Benchmark for C6H28N6S6Sn2 (P-1)

Volume
- calculated, r2SCAN: 11.19 Å³/atom
- calculated, PBEsol: 10.94 Å³/atom
- measured: 11.03 Å³/atom (170 K, diffraction)